rev-vdW-DF2 run on silicon carbide [P-6m2], at p = 2 GPa finished: V/N = 13.1 Å^3/atom; vs experiment: SiC (R3m) at ambient pressure: volume = 10.33 Å³/atom (diffraction)